Compound	Symmetry	Case	experiment	Method	Remark	Result
rhombohedral Cu8SF6	#148	-	-	HSE12s	-	theoretical band gap 1.27 eV
hexagonal Al2Mo	#181	-	-	PBEsol+DMFT	-	largest lasting moment of a d shell in the paramagnet 0.207 μB; largest instantaneous moment of a d shell 1.782 μB; mass enhancement of the quasiparticles 1.129
rhombohedral Sn2VS6	#148	-	-	PBEsol+DMFT	-	largest lasting moment of a d shell in the paramagnet 0.572 μB; largest instantaneous moment of a d shell 1.835 μB; mass enhancement of the quasiparticles 1.446
rhombohedral KSbF6	#148	-	-	DFT-PBEsol	-	formation energy -2.55 eV per atom
monoclinic C12H8AuN5O3	#5	-1.5% (001) biaxial strain	-	r²SCAN+D3(BJ)	-	lattice constant a 25.82 Å; lattice constant b 6.896 Å; lattice constant c 3.604 Å; density 2.418 g/cm³; mean distance to the nearest neighbour 1.187 Å; shortest distance from C to its first shell of neighbours 1.080 Å
Al8N4P2SbAs	Cm	-	-	DFT-r2SCAN	-	density of states within about 0.4 eV of the Fermi level 0.157 states/eV per atom
tetragonal Co3ZrHf2	#123	-	-	PBEsol+SOC	-	density of states within about 0.2 eV of the Fermi level 1.070 states/eV per atom; largest spin moment on one atom 0.558 μB; largest orbital moment on one atom, in size 0.035 μB
orthorhombic Zn3Pt5	#65	-	-	MACE-MPA-0 (machine-learned potential)	-	shear modulus (Hill average) 64.63 GPa; Young's modulus (Hill average) 173.9 GPa; Poisson's ratio (Hill average) 0.345; longitudinal speed of sound in a polycrystal 4.087 km/s; transverse speed of sound in a polycrystal 1.988 km/s; elastic Debye temperature 270.4 K
tetragonal AlIr4Ti5	#123	-	-	PET-OMat-S (machine-learned potential)	without LO-TO splitting	highest zone-center phonon frequency 316 cm⁻¹
orthorhombic Pd3Pt2CoMn2	#38	at the lattice parameters of Mn2CoPt2Ni3	-	DFT-r2SCAN	-	mean distance to the nearest neighbour 2.570 Å; mean distance from the Pd site to its 12 nearest neighbours 2.624 Å
triclinic WSBr4	#2	-	WSBr4 (P21/c): volume = 29.21 Å³/atom (diffraction)	r²SCAN+D3(BJ)	-	volume 29.4 Å³ per atom
monoclinic Pt2Ti2S3Se5	#6	-	-	DFT-HSE06	-	theoretical band gap 0.43 eV